With GW (G0W0@r²SCAN), we obtain for Cd6S2SeTe3 (Cm) (biaxially strained by +2% in the (001) plane, cell otherwise fixed) a theoretical bandgap energy of 1.21 eV.

With DFT-LDA, we obtain for TiPdGeSi (Pmn21) an average volume per atom of 14.5 Å3/atom.

With r2SCAN meta-GGA, we obtain for Ag2BaC2O6 (P-3) (constrained to the PbAg2C2O6 lattice) a theoretical smallest valence-to-conduction band gap at the same k-point of 3.522 eV.

Calculations on Nd2Co2Al (Immm) (at 10 GPa) with r2SCAN meta-GGA yield a theoretical bandgap energy of 0.00 eV.

With DD-r²SCANH, we obtain for PtAgCsF6 (P312) (constrained to the RbAgPtF6 lattice) a theoretical bandgap energy of 6.36 eV.

With r2SCAN meta-GGA, we obtain for AlTiHf (P6_3/mmc) a density of 7.701 g/cm³, a ⟨dNN⟩ of 2.761 Å, a unit-cell parameter a of 4.715 Å, a c lattice constant of 5.674 Å and a ⟨d⟩ from the Ti site to its 14 NNs of 3.036 Å.

With DFT (PBEsol), we obtain for Al2GaAs3 (P3m1) a G_Hill of 40.68 GPa, an aggregate Young's modulus Y (VRH) of 102.6 GPa, a polycrystalline Poisson's ratio ν (Hill average) of 0.261, an empirically estimated Vickers hardness of 6.142 GPa and a speed of sound (longitudinal, polycrystalline) of 5.458 km/s.

Calculations on Ir4W (I4/m) with DFT (PBEsol) yield a N(E) within ~0.2 eV of EF of 0.830 states/eV per atom.

Calculations on ordered Sn0.5Ge0.5Bi2Te4 (Cm) (uniaxial [010] strain of +1.5%) with vdW-DF-C09 yield a total energy per atom referenced to zero strain of 0.941 meV/atom and a σ (uniaxial, tension positive) of 0.670 GPa.

Calculations on CuRb5O2Te (P4/mmm) with SevenNet-0 (machine-learned potential) yield a G_Hill of 8.97 GPa, an aggregate Young's modulus Y (VRH) of 23.57 GPa, an elastic modulus C11 of 32.31 GPa, an elastic modulus C12 of 11.43 GPa, an elastic modulus C13 of 15.32 GPa and an elastic modulus C33 of 44.01 GPa.

With mBJ, we obtain for NbBiPb2O6 (C2/m) an electron effective mass of 0.65 m₀.

Calculations on NbAl6 (C2/m) with DFT (PBEsol) yield a B0 of 99 GPa.

Calculations on 3R-MoS2 (R3m) (shear strain of +1.5% between the [1-100] and [0001] directions) with DFT-LDA yield a hole effective mass (harmonic mean over directions) of 0.648 m₀, a total energy per atom referenced to zero strain of 0.329 meV/atom and a shearing stress (τ) of 0.426 GPa. In the lab, unstrained MoS2 (2H, P63/mmc) shows a hole mass of 0.8 m_e (in the basal plane, 20 K, ARPES).

With r2SCAN meta-GGA, we obtain for NiCoFe5 (R3m) (under biaxial strain of +4.5% in the (10-10) plane) a net spin moment of 2.24 μB per atom.

Calculations on YWAs3 (P21/m) with HSE06 hybrid DFT yield a theoretical smallest valence-to-conduction band gap at the same k-point of 0.150 eV.

Calculations on rock-salt BiLu with vdW-DF2 yield an average volume per atom of 32.9 Å3/atom.

With HSE06 hybrid DFT, we obtain for Ti3Si5C8 (P3m1) (under biaxial strain of -1% in the (11-20) plane) a theoretical smallest valence-to-conduction band gap at the same k-point of 1.510 eV, a total energy per atom referenced to zero strain of 3.227 meV/atom and an avg. in-plane stress (+ = tension) of -4.443 GPa.

With DFT (PBEsol), we obtain for PtMn3Fe2 (P-3m1) (under biaxial strain of -2.4% in the (0001) plane) a unit-cell parameter a of 3.977 Å, a c lattice constant of 5.126 Å, a density of 11.15 g/cm³, a ⟨dNN⟩ of 2.427 Å, a d_min(Pt–first shell) of 2.502 Å and a longest center-to-vertex distance in the Pt coordination polyhedron of 2.563 Å.

Calculations on Pd2Te (P6_3/mmc) with optB88-vdW yield a N(E) within ~0.2 eV of EF of 0.600 states/eV per atom.

With r2SCAN meta-GGA, we obtain for Cs2RhCl4IBr (I4mm) a density of 4.147 g/cm³, a ⟨dNN⟩ of 2.686 Å, a unit-cell parameter a of 7.827 Å, a c lattice constant of 9.378 Å and a ⟨d⟩ from the Rh site to its 6 NNs of 2.423 Å.

Calculations on Zn5Au (P2_1/m) with PET-OMat-S (machine-learned potential) yield a G_Hill of 17.06 GPa, an aggregate Young's modulus Y (VRH) of 47.13 GPa, a polycrystalline Poisson's ratio ν (Hill average) of 0.381, a speed of sound (longitudinal, polycrystalline) of 3.104 km/s, a shear sound speed (polycrystalline) of 1.361 km/s and a θD^el of 182.6 K.

Calculations on InNi4BaO7 (F-43m) (tetrahedral spin order) with DFT (PBEsol) (remark: doubtful) yield an energy measured from the state obtained with initially parallel spins of 54.91 meV per Ni atom.

Calculations on FeIrHfB2 (I-4m2) with HSE06 hybrid DFT yield a frequency of the lowest Γ-point optical mode (negative values denote imaginary frequencies) of 134.9 cm⁻¹.

With MACE-MPA-0+D3(BJ) (machine-learned potential), we obtain for CH4N2Te (P21212) (at 0.5 GPa) (remark: doubtful: it relaxed to a cell whose proportions differ from the given one's by over 8%) an average volume per atom of 12.1 Å3/atom.